Crystal & Space group & Case & Theory & Remark & Result & experiment \\
\hline
scandium monophosphide & P6_3/mmc & - & LDA & - & bulk modulus K 84 GPa & - \\
In3Al3PAs5 & P3m1 & - & PET-OMAD-S (machine-learned potential) & - & V/N 25.0 Å^3/atom & - \\
MgCoF4 & Cmmm & - & PET-OMat-S (machine-learned potential) & - & V/N 11.7 Å^3/atom & - \\
cubic dimagnesium stannide & - & - & CHGNet 0.3.0 (machine-learned potential) & without LO-TO splitting & maximum zone-center phonon frequency (no LO-TO splitting) 167 cm-1 & highest zone-centre phonon 221 cm⁻¹ (antifluorite, ceramic, 300 K, Raman spectroscopy) \\
SnPb8Si & Cm & - & GGA-PBEsol & - & avg. NN distance at the Pb site (4 neighbors) 2.941 Å & - \\
α-caesium chloride & Pm-3m & +1.5% equibiaxial strain in (110) & LDA & - & static k value 7.7 & unstrained CsCl (Pm-3m): static permittivity 7.2 (table mostly at 300 K) \\
GeBiSbTe4 & R3m & - & optB88-vdW & - & V/N 33.1 Å^3/atom & - \\
anhydrous lithium hydroxide & P4/nmm & -1% equibiaxial strain in (001) & PBE+D3(BJ) & - & lowest Γ-point phonon frequency excluding acoustic modes (imaginary reported as negative) 287.1 cm-1; mean clamped-ion dielectric constant 2.375; long-wavelength refractive index n∞ averaged over polarisation directions 1.541; extraordinary minus ordinary refractive index -0.040 & unstrained LiOH (P4/nmm): refractive index 1.464 (at 589 nm) \\
MgCuSnGeO6 & R3 & - & LDA & - & magnetic moment 0.10 μB per atom & - \\
SnGeBi2S5 & R3m & - & rev-vdW-DF2 & - & calculated energy band gap 0.00 eV & - \\
Mo3WS8 & Pmm2 & -1.6% equibiaxial strain in (010) & GFN1-xTB (tight binding) & doubtful: it relaxed to a cell whose proportions differ from the given one's by over 8% & V/N 17.1 Å^3/atom & - \\
InGaAl2N4 & P-42m & +6.75% shear deformation between [110] and [001] & r²SCAN+D3(BJ) & - & electron effective mass 0.22 m_0 & - \\
Pb4Se3Te & P4mm & - & r²SCAN+rVV10 & - & V/N 30.3 Å^3/atom & - \\
marcasite-type ruthenium diantimonide & Pnnm & -1.2% equibiaxial strain in (001) & PET-MAD-S 1.6+D3(BJ) (machine-learned potential) & - & strain energy 6.732 meV per atom; mean in-plane stress (negative in compression) -4.341 GPa & - \\
HfWN2 & P-6m2 & under uniaxial strain of +2.4% in the [0001] direction, other dimensions fixed & GGA-PBEsol & - & density of electronic states g(E) within roughly 0.2 eV on either side of the Fermi level 0.133 states/eV per atom; strain energy 11.12 meV per atom; σ_uniaxial (tensile > 0) 14.22 GPa; Fermi velocity averaged over the Fermi surface 2.793 10⁵ m/s & - \\
NaCl-type thallium monoiodide & - & - & PET-MAD-S 1.6 (machine-learned potential) & - & V/N 43.6 Å^3/atom & TlI (Pm-3m): volume 36.99 Å³/atom (diffraction) \\
LuHf2Zr & Pmm2 & - & SCAN & - & density of electronic states g(E) within roughly 0.2 eV on either side of the Fermi level 0.732 states/eV per atom; Fermi velocity averaged over the Fermi surface 3.067 10⁵ m/s & - \\
Sr3Ti2ZrO9 & P4/mmm & - & MACE-MPA-0 (machine-learned potential) & without LO-TO splitting & maximum zone-center phonon frequency (no LO-TO splitting) 801 cm-1 & - \\
rutile-type silicon(IV) oxide & - & - & revTPSS & - & calculated minimum direct energy gap 5.495 eV & optical gap 8.75 eV (single crystal, 290 K, optical absorption threshold) \\
sodium indate & R-3m & +1.6% equibiaxial strain in (0001) & GGA-PBEsol & - & strain energy 4.893 meV per atom; mean in-plane stress (negative in compression) 4.080 GPa & - \\
Pd3In & Pm-3m & - & PET-OMAD-S (machine-learned potential) & - & bulk modulus K 157 GPa & - \\
Li2SbNbO6 & R-3 & - & r²SCAN & - & mh* (harmonic average over directions) 2.125 m_0 & - \\
Pt3Pd4NiSi8 & Pm & under uniaxial strain of +3% in the [100] direction, other dimensions fixed & MACE-MPA-0 (machine-learned potential) & - & strain energy 9.828 meV per atom; σ_uniaxial (tensile > 0) 6.836 GPa & - \\
A15 V3Au & - & - & GGA-PBE & - & V/N 14.4 Å^3/atom & V3Au (Pm-3m): volume 15.57 Å³/atom (diffraction) \\
tin(IV) oxide & Fd-3m & - & r²SCAN & doubtful: it includes the strain energy of another functional's geometry & E_form -1.37 eV atom⁻¹ & SnO2 (tetragonal, P42/mnm): formation enthalpy -580.7 kJ/mol, or -2.006 eV/atom (298 K) \\
Hf2Zr3O10 & I4/mmm & +2% equibiaxial strain in (001) & PET-OMAD-S (machine-learned potential) & - & V/N 11.1 Å^3/atom & - \\
ditantalum pentoxide & Cmmm & - & PET-MAD-S 1.6 (machine-learned potential) & - & V/N 13.8 Å^3/atom & Ta2O5 (Pmmm): volume 12.73 Å³/atom (diffraction) \\
B1 gallium monophosphide & - & - & PET-OMAD-S (machine-learned potential) & - & V/N 16.5 Å^3/atom & GaP (F-43m): volume 20.24 Å³/atom (diffraction) \\
InBAs2 & P-4m2 & +4.5% equibiaxial strain in (001) & GGA-PBE & - & perpendicular strain ε⊥ along the (001) normal -3.282 % & - \\
PtIn2 & Fm-3m & - & GGA-PBE & without LO-TO splitting & maximum zone-center phonon frequency (no LO-TO splitting) 129 cm-1 & - \\
SnGeP2 & R3m & - & PBE+D3(BJ) & - & density ρ 4.008 g cm⁻³; average nearest-neighbor distance 2.396 Å; unit-cell parameter a 3.754 Å; c-axis length 25.80 Å; avg. NN distance at the Sn site (3 neighbors) 2.571 Å & - \\
Ta3Ge & Pm-3m & - & GGA-PBEsol & - & E_form -0.11 eV atom⁻¹ & - \\